Simulation summary

Cs₂VPbI₆ in Fm3̄m, cubic
functional: LAK
magnetization M: 0.30 μ_B/atom

Ni₂AgCu₃F₁₂ in Cmmm, orthorhombic
functional: PBE+U
magnetization M: 0.00 μ_B/atom

FeCoPdNi in Pmmm, orthorhombic, biaxially strained by +3% in the (100) plane, cell otherwise fixed
functional: r²SCAN
magnetization M: 1.49 μ_B/atom
measured: unstrained Fe0.25Co0.25Ni0.25Pd0.25 (alloy, Fm-3m): saturation moment per atom = 1.458 μB (50 K, isothermal magnetization curve)

Mn2VSbS5, sheet
functional: PBE
magnetization M: 1.24 μ_B/atom

Sr₃MnGaO₆ in C2/c, monoclinic
functional: PBE+U
magnetization M: 0.00 μ_B/atom

Fe₃AlH in Pm3̄m, cubic, ferromagnetic
functional: PBEsol
magnetization M: 1.22 μ_B/atom

perovskite-type GdRh₃B
functional: LDA
magnetization M: 1.40 μ_B/atom
measured: saturation moment per atom = 1.384 μB (cubic perovskite, powder, in a saturating field, SQUID magnetometry)

MnFe₃Ni₁₂ in P4/mmm, tetragonal
functional: PBEsol
magnetization M: 1.20 μ_B/atom

Re3Co5 in Pmm2
functional: PBEsol
magnetization M: 0.60 μ_B/atom

VMnNiSi in I4̄m2, tetragonal, 16 GPa
functional: PBE
remark: doubtful
magnetization M: 0.00 μ_B/atom

lepidocrocite (HFeO2) in Cmcm
functional: r²SCAN
remark: not the ground state
magnetization M: 1.25 μ_B/atom

fcc nickel
functional: PBE
magnetization M: 0.66 μ_B/atom
measured: saturation moment per atom = 0.6 μB (bulk)